TPSS run on Sn3MgO4, two-dimensional structure, +0.75% equibiaxial in-plane strain (remark: doubtful) finished: ionisation energy = 4.68 eV
DFT-PBEsol run on ScAl3O6 (R3) finished: calculated band gap E_g = 5.15 eV
DFT-PBEsol run on wurtzite magnesium telluride (P63mc) finished: Hill-averaged shear modulus G_H = 11.13 GPa, polycrystalline Young's modulus (Hill) = 30.31 GPa, stiffness matrix element C11 = 52.58 GPa, stiffness matrix element C12 = 31.04 GPa, stiffness matrix element C13 = 26.26 GPa
DFT-PBE run on Nb5Cu4Si4 (I4/m), under biaxial strain of +1% in the (001) plane finished: DOS near E_F (about ±0.4 eV) = 0.360 states/eV per atom, strain energy = 2.563 meV/atom, average in-plane stress (tensile positive) = 2.904 GPa
AM05 run on TaNbP4 (Cm), +1.2% uniaxial strain along [100] finished: strain energy = 2.350 meV/atom, uniaxial stress (tension positive) = 4.124 GPa
PET-OMAD-S (machine-learned potential) run on Ga3PAs2 (I-4m2), constrained to the In3PAs2 lattice finished: stiffness matrix element C44 = 33.61 GPa, Poisson's ratio ν_H in the Hill approximation = 0.003, longitudinal acoustic velocity (polycrystalline average) = 3.923 km/s, aggregate shear-wave velocity V_S = 2.769 km/s, elastic Debye temperature θ_D = 297.1 K
DFT-PBEsol run on ScMo2Cr (P2/m), under biaxial strain of -1% in the (100) plane finished: mean atomic volume = 15.1 Å^3/atom
MACE-MPA-0+D3(BJ) (machine-learned potential) run on Cd4ZnSe4Te (R3m), [0001] axis strained uniaxially by +1% finished: strain energy = 0.499 meV/atom, uniaxial stress (tension positive) = 0.561 GPa
SevenNet-l3i5 (machine-learned potential) run on SnSi3O8 (Immm), -3% biaxial strain in the (001) plane finished: strain energy = 40.33 meV/atom, average in-plane stress (tensile positive) = -24.97 GPa
DFT (LDA) run on CoPt4Pd3Si8 (Pm), [100] axis strained uniaxially by +1.2% finished: DOS near E_F (about ±0.4 eV) = 0.259 states/eV per atom
DFT-PBE run on Co5Cu (P-6m2), +3% biaxial strain in the (0001) plane, other dimensions held (remark: doubtful) finished: strain energy = 27.01 meV/atom
DFT (LDA) run on CdFeF4 (P4/mmm) finished: magnetization M = 0.00 Bohr magnetons per atom
LAK run on hexagonal dinickel silicide finished: mean atomic volume = 11.0 Å^3/atom; vs lab value: volume 10.22 Å³/atom (diffraction)
revPBE run on TiPdSi2 (P21/m), under biaxial strain of +0.8% in the (100) plane finished: calculated band gap E_g = 0.00 eV
DFT-PBE run on SiGe (P63/mmc) finished: mean atomic volume = 18.3 Å^3/atom
DFT-PBEsol run on YAgSe2 (P212121) finished: harmonic average of the effective mass of holes over crystal directions = 0.486 m_e
MACE-MPA-0 (machine-learned potential) run on ScPdSn (F-43m), constrained to the ThPdSn lattice finished: min. optical phonon freq. at Γ (imag. as negative) = 102.2 1/cm
HSEsol run on chromium sulfide bromide (Pmmn), pressure: 2 GPa finished: max. atomic spin moment m_s = 3.084 μ_B; vs lab value: CrSBr (orthorhombic FeOCl-type, Pmmn) at ambient pressure: ordered moment 3.09 μB (for Cr, 1.8 K, neutron powder diffraction)
PBE+U run on BaMn2As2O10 (Fddd) finished: max. atomic spin moment m_s = 3.690 μ_B
DFT-PBE run on CaCdO2 (P4/mmm), under biaxial strain of +3.6% in the (001) plane finished: unit-cell edge length a = 3.521 angstrom, c-axis lattice parameter = 4.676 angstrom, density ρ = 5.286 g/cm^3, average distance from each atom to its closest neighbor = 2.338 angstrom, d_min(O–first shell) = 2.338 angstrom, largest O–ligand distance in the first coordination shell = 2.489 angstrom
DFT-HSE06 run on GaAl2N3 (P63mc), +3.6% shear strain between [1-100] and [0001] finished: calculated band gap E_g = 4.28 eV; vs lab value: GaAl2N3 (alloy, P63mc): band gap 4.87 eV (film, optical transmittance and reflectance)
DFT-PBEsol run on spinel MgIn2O4 (Fd-3m) finished: calculated minimum direct energy gap = 1.902 eV
SevenNet-0 (machine-learned potential) run on In5P3As2 (R3m) finished: mean atomic volume = 27.6 Å^3/atom
r2SCAN+rVV10 run on yttrium zirconate (Fd-3m), under biaxial strain of -0.8% in the (001) plane finished: strain energy = 1.760 meV/atom, average in-plane stress (tensile positive) = -2.837 GPa